Calculated properties

ordered Ge0.25Si0.75 [C2/m] was studied in PBEsol, where its volume equals 20.6 Å³ per atom. LiLaSe2 (lithium lanthanum selenide) [P-3m1] was studied in PET-OMAD-S (machine-learned potential), where its volume equals 25.5 Å³ per atom. B8 barium monoxide (under uniaxial strain of +1.2% in the [1-100] direction) was studied in PBEsol+D3(BJ)+SOC, where its volume equals 19.4 Å³ per atom. ordered Hg0.5Zn0.5S [Cm] was studied in PBEsol, where its volume equals 22.0 Å³ per atom. Within PET-OMAD-S (machine-learned potential), RbI [P63/mmc] is found to have a volume of 48.4 Å³ per atom. Measurements on RbI (Fm-3m) find a volume of 49.47 Å³/atom (diffraction). In4AlSb5 [Imm2] was studied in mBEEF, where its volume equals 33.8 Å³ per atom. Within HISS, Ga2Ag2SSe3 [C2] is found to have a volume of 23.9 Å³ per atom. Al2In2N3As [Pmm2] was studied in r2SCAN, where its volume equals 15.3 Å³ per atom.